Simulation summary

At the DFT-PBEsol level, Sc2AsBi (space group P4/mmm) (remark: without LO-TO splitting) shows a top zone-centre optical mode of 262 cm-1. According to sX-LDA, 1T-TiS2 (space group P-3m1) (+2% uniaxial strain along [0001]) has a calculated smallest valence-to-conduction band gap at the same k-point of 1.085 eV. At the DFT-PBEsol level, Mg2Al2O5 (space group P63/mmc) shows an atomic volume of 10.2 A^3/atom. According to HSE06+D3, Kr (space group P63/mmc) (+2% uniaxial strain along [1-100]) has a wavenumber of the lowest-lying optical phonon at the Brillouin zone centre (negative if imaginary) of 17.17 cm-1. According to PBEsol+SOC, MnNi5Ga2 (space group I4/mmm) (remark: not the ground state) has a net magnetic moment μ of 0.59 μ_B/atom. At the HSE06+D3 level, ordered Sn0.5Ge0.5SSe (space group Cm) (-1% biaxial strain in the (100) plane) shows a longest Ge–neighbour distance in the first coordination sphere of 2.535 Å and a strain component in the direction normal to (100) of 0.537 %. At the PBEsol+DMFT level, Sr2RuAlO6 (space group Fm-3m) (+2% biaxial strain in the (001) plane) (remark: not the ground state) shows a highest long-lived on-site d-electron moment in the paramagnetic (PM) phase of 2.316 μ_B and an instantaneous d-shell moment (maximum over sites) of 2.638 μ_B. According to DFT-PBEsol, RbErS2 (space group R-3m) (at 6 GPa) has a net magnetic moment μ of 0.75 μ_B/atom. According to revTPSS, cubic SrVO3 (+6.75% shear strain between [110] and [001]) (remark: doubtful: the k-mesh, or the interpolation on it, may be too coarse) has a net magnetic moment μ of 0.07 μ_B/atom. At the r²SCAN+D3(BJ) level, SnBiSe3 (space group R-3) (remark: doubtful: the gap is so narrow that the bands may be inverted) shows a mh* (harmonic average over directions) of 0.248 m_0. According to MACE-MPA-0 (machine-learned potential), LuNi2 Laves phase (space group Fd-3m) has a G_VRH of 49.55 GPa, a Young's modulus (Voigt–Reuss–Hill average) of 130.2 GPa, a c11 of 168.4 GPa, a c12 of 90.16 GPa, a c44 of 58.02 GPa and a Hill-averaged Poisson ratio of 0.313. According to MVS, AgCu8 (space group C2/m) has a calculated E_gap of 0.00 eV. According to DFT (r2SCAN), Hg3Ag (space group Pmm2) (on the lattice of Au3Ag) has a calculated E_gap of 0.00 eV. At the DFT (r2SCAN) level, CsAuBr2I (space group I4/mmm) shows an atomic volume of 38.1 A^3/atom. According to hybrid DFT (HSE06), K2Ti4O9 (space group C2/m) (at 16 GPa) (remark: doubtful) has a mh* (harmonic average over directions) of 4.906 m_0. According to DFT (r2SCAN), V5CuCo4 (space group P4/mmm) has a formation energy per atom of 0.00 eV atom⁻¹. According to HSE03+SOC, ZrMo2Se8 (space group P-3m1) has an electron effective mass of 0.67 m_0. According to N12, ordered Cd0.4Hg0.6S0.4Se0.6 (space group Cm) has a formation energy per atom of -0.29 eV atom⁻¹. According to vdW-DF-cx, Ti3Cu2Al (space group P4/mmm) (remark: doubtful: it includes the strain energy of another functional's geometry) has a formation energy per atom of -0.19 eV atom⁻¹. At the DFT-PBEsol level, Ta4CoFe3 (space group I4/mmm) shows a formation energy per atom of -0.16 eV atom⁻¹. According to hybrid DFT (HSE06), Ga2Al2NP3 (space group P3m1) (+3% uniaxial strain along [0001]) has an atomic volume of 18.0 A^3/atom. According to DFT (r2SCAN), Ni2AgCu5 (space group C2/m) (+1% uniaxial strain along [001]) has a longest Cu–neighbour distance in the first coordination sphere of 2.672 Å and a mean transverse strain ε_trans of -0.322 %. According to DFT-PBEsol, Y2SnTe4 (space group P1) (Cm order) has an atomic volume of 33.4 A^3/atom. According to MACE-MPA-0 (machine-learned potential), Ni6Al5Pb (space group Cmmm) has a G_VRH of 39.23 GPa, a Young's modulus (Voigt–Reuss–Hill average) of 107.8 GPa, a Hill-averaged Poisson ratio of 0.374, a polycrystalline longitudinal sound velocity of 5.129 km/s, an aggregate shear-wave velocity VS of 2.303 km/s and a Debye characteristic temperature from elastic data of 329.0 K. According to optB88-vdW, Ir8Li3HgGe4 (space group I4/mmm) (remark: doubtful: it includes the strain energy of another functional's geometry) has a formation energy per atom of -0.04 eV atom⁻¹. According to AM05, Ga2CS (space group P-4m2) (on the lattice of Al2CS) (remark: doubtful: the gap is so narrow that the bands may be inverted) has an electron effective mass of 0.28 m_0. According to hybrid DFT (HSE06), cubic BaSi2 (+1.2% biaxial strain in the (001) plane) has an atomic volume of 25.6 A^3/atom. When unstrained BaSi2 (P-3m1) is measured, the volume is 25.20 Å³/atom (diffraction). According to MACE-MPA-0 (machine-learned potential), Co2Ni3Cu2Al7 (space group Amm2) (remark: without LO-TO splitting) has a top zone-centre optical mode of 342 cm-1. According to PBEsol+U, Na3Mn2BiO6 (space group C2/m) (at 15 GPa) has a net magnetic moment μ of 0.00 μ_B/atom. According to DFT (r2SCAN), LaMoO4 (space group I41/amd) (on the lattice of GdMoO4) has a N(E) within ~0.4 eV of EF of 0.252 states/eV per atom, a spin polarization near EF of 95.05 % and a largest on-site spin moment of 0.735 μ_B. At the DFT (LDA) level, Nb2Co3NiSi4 (space group P-4m2) shows a calculated E_gap of 0.00 eV. At the DFT (LDA) level, Cu5Sn (space group C2/m) (remark: doubtful: it includes the strain energy of another functional's geometry) shows a formation energy per atom of 0.08 eV atom⁻¹.